DFT results

Within r2SCAN meta-GGA, GeAs₃ (space group R-3m, rhombohedral) is found to have an atomic volume of 25 Å^3/atom. Within r2SCAN meta-GGA, Ta3In5Pb2Bi5 (space group P4/nmm) is found to have an atomic volume of 29 Å^3/atom. CaAg₂Al₃ (space group P6/mmm, hexagonal) was studied in r2SCAN+rVV10, where its atomic volume equals 19 Å^3/atom. Y2B5 (space group P21/c) was studied in r2SCAN meta-GGA, where its atomic volume equals 12 Å^3/atom. Within r2SCAN+rVV10, Y3Au3Bi4 (space group R3m) is found to have an atomic volume of 27 Å^3/atom. When NaErO2 (C2/c) is measured, the volume is 13.46 Å³/atom (diffraction). NaErO₂ (space group C2/c, monoclinic) was studied in r2SCAN meta-GGA, where its atomic volume equals 13 Å^3/atom. Within r2SCAN meta-GGA, BeWSiO₆ (space group P312, trigonal) is found to have an atomic volume of 8 Å^3/atom. When Al2O3 (R-3c) is measured, the volume is 8.50 Å³/atom (diffraction). bixbyite Al₂O₃ (space group Ia-3, cubic) was studied in HSE06 hybrid DFT, where its atomic volume equals 9 Å^3/atom. Sc3Se3S (space group I4132) was studied in r2SCAN meta-GGA, where its atomic volume equals 22 Å^3/atom. Within rev-vdW-DF2, NaBeB₄ (space group Cmcm, orthorhombic) is found to have an atomic volume of 9 Å^3/atom. Zn₃GeAs₂Se₂ (space group P-4m2, tetragonal) was studied in r2SCAN+rVV10, where its atomic volume equals 22 Å^3/atom. Bi4Ni2O9 (space group P21/c) was studied in r2SCAN+U, where its atomic volume equals 13 Å^3/atom. Within vdW-DF-cx, Mg₈GeSb (space group P4mm, tetragonal) is found to have an atomic volume of 24 Å^3/atom. Within r2SCAN meta-GGA, Sr₃Pb₂Ti₆SnO₁₈ (space group P3m1, trigonal) is found to have an atomic volume of 12 Å^3/atom. In experiments on Zr3O (R-3c), the volume is 17.83 Å³/atom (diffraction). Zr3O (space group P6322) was studied in r2SCAN meta-GGA, where its atomic volume equals 18 Å^3/atom. VCr3B8 (space group Cm) was studied in r2SCAN meta-GGA, where its atomic volume equals 8 Å^3/atom. La₉Bi₇O₁₆Se₈ (space group Amm2, orthorhombic) was studied in HSE06 hybrid DFT, where its atomic volume equals 20 Å^3/atom. In experiments on AlN (P63mc), the volume is 10.43 Å³/atom (diffraction). Within r2SCAN meta-GGA, AlN (space group P6₁22, hexagonal) is found to have an atomic volume of 16 Å^3/atom. Sb4O4BrF3 (space group Pm) was studied in r2SCAN+rVV10, where its atomic volume equals 18 Å^3/atom. Within r2SCANh, ordered Hg₀.₅Zn₀.₅SiAs₁.₅P₀.₅ (space group P1, triclinic) is found to have an atomic volume of 22 Å^3/atom. Within r2SCAN meta-GGA, MgAu2O3 (space group P6322) is found to have an atomic volume of 13 Å^3/atom. In the lab, CuSe (P63/mmc) shows a volume of 19.31 Å³/atom (diffraction). Within r2SCAN meta-GGA, CuSe (space group P-3m1, trigonal) is found to have an atomic volume of 20 Å^3/atom. Within r2SCAN meta-GGA, CsVWO6 (space group Cc) is found to have an atomic volume of 15 Å^3/atom. La₂Po₅O₁₃ (space group I-4m2, tetragonal) was studied in HSE06 hybrid DFT, where its atomic volume equals 15 Å^3/atom.